Simulation summary

Task: estimate the PET-OMat-S (machine-learned potential) result for trigonal BaSr2S3 (P-3m1).
Answer: cell volume per atom 29.7 Å^3/atom

Task: estimate the r²SCAN+rVV10 result for trigonal RbPtO6Cl (P312) (uniaxially strained by -0.5% along [0001]).
Answer: cell volume per atom 14.3 Å^3/atom

Task: estimate the DFT (r2SCAN) result for FrPtF6 (R-3m) (+2% biaxial strain in the (0001) plane) (remark: doubtful: two programs disagree under PBEsol).
Answer: cell volume per atom 19.4 Å^3/atom

In experiments on Na2Te (Fm-3m), the volume is 32.42 Å³/atom (diffraction).
Q: What does DFT (r2SCAN) give for Na2Te (P4/nmm)?
A: The cell volume per atom is 29.7 Å^3/atom.

Q: What does hybrid DFT (HSE06) give for hexagonal Hf6PtAl2 (P-62m) (at a pressure of 8 GPa)?
A: The cell volume per atom is 19.2 Å^3/atom.

Task: estimate the HSE12 result for orthorhombic Y2ZnSi (Amm2).
Answer: cell volume per atom 23.1 Å^3/atom

Task: estimate the DFT-LDA result for hexagonal KS (P-6m2).
Answer: cell volume per atom 27.3 Å^3/atom

Q: What does BEEF-vdW give for tetragonal Mo2Co (I4/mcm)?
A: The cell volume per atom is 14.1 Å^3/atom.